First-principles data

crystal	symmetry	system	theory	remark	result	expt.
bismuth telluride	R-3c, no. 167	-	GGA-PBEsol	-	bulk modulus 41 GPa	Bi2Te3 (alpha, rhombohedral tetradymite, R-3m): bulk modulus 32.5 GPa
ZrHfY4N6	C2/m, no. 12	under biaxial strain of -3.6% in the (001) plane, other dimensions fixed	LDA	-	density of states within about 0.4 eV of the Fermi level 0.181 states/eV per atom	-
Zn3MgS2Te2	C2, no. 5	+1.6% strain along the [100] axis, no transverse cell relaxation	r²SCAN	-	energy relative to the unstrained cell 1.743 meV/atom; uniaxial stress, positive in tension 1.399 GPa	-
BP	P-6m2	-3% uniaxial strain along [1-100]	GFN1-xTB (tight binding)	-	energy relative to the unstrained cell 16.18 meV/atom; uniaxial stress, positive in tension -10.85 GPa	-
chlorine azide	Cmc2_1, no. 36	-	rVV10	-	lowest optical phonon at the zone centre (negative if imaginary) 67.15 cm⁻¹	-
LaCsTe2	P6_3/mmc, no. 194	-	LDA	-	theoretical band gap 1.4 eV	-
γ-Ge2SiN4	-	-	PET-OMat-S (machine-learned potential)	-	mean lattice thermal conductivity at 300 K 41.38 W/(m K); mean lattice thermal conductivity at 300 K with a single isotope of each element 44.21 W/(m K)	-
La6N2O2SeS3	Cm, no. 8	-	HSE	-	theoretical band gap 2.9 eV	-
wurtzite cadmium selenide	-	(10-10)-plane biaxial strain: +2%	GGA-PBEsol	-	energy relative to the unstrained cell 4.863 meV/atom; mean in-plane stress, positive in tension 1.388 GPa	-
AgPd3ZrHf	Imm2, no. 44	-	HSE	-	formation energy -0.8 eV/atom	-
NaLaO2	R-3m, no. 166	-	GGA-PBEsol	-	volume 20 Å³/atom	-
GaYNa2S4	I-4, no. 82	-	r²SCAN	without LO-TO splitting	highest zone-center phonon 349 cm-1	-